| compound | space group | case | method | remark | result | expt. |
|---|---|---|---|---|---|---|
| paraelectric LN | - | - | SevenNet-0+D3(BJ) (machine-learned potential) | - | volume per atom 11 Å³/atom | volume 10.29 Å³/atom (diffraction) |
| zinc-blende indium(III) arsenide | F$\bar{4}$3m | +4.5% shear deformation between [001] and [110] | PBEsol | - | min. optical phonon freq. at Γ (imag. as negative) 205.8 cm^-1 | - |
| monoclinic Ni$_2$Cu$_3$ | C2/m | -2% strain applied along the [100] axis | PBEsol | - | volume per atom 11 Å³/atom | - |
| trigonal LiSi$_2$ | P$\bar{3}$m1 | - | PBE+SOC | - | DOS near E$_F$ (about ±0.2 eV) 0.391 states/eV per atom; mean Fermi velocity ⟨v$_F$⟩ 5.552 10⁵ m/s | - |
| monoclinic Ag$_2$CuSn | P2$_1$/m | - | PBEsol | - | DOS near E$_F$ (about ±0.2 eV) 0.247 states/eV per atom | - |
| hexagonal NdPtSn | P$\bar{6}$2m | - | PET-OMat-S (machine-learned potential) | - | volume per atom 23 Å³/atom | - |
| MoSSe | - | sheet | HSEsol | doubtful | electron affinity (EA) 4.2 eV | - |
| Sr2HfTiO6 | I4/m | +3.6% biaxial strain in the (001) plane | PBEsol | - | (001) out-of-plane strain -1.892 % | - |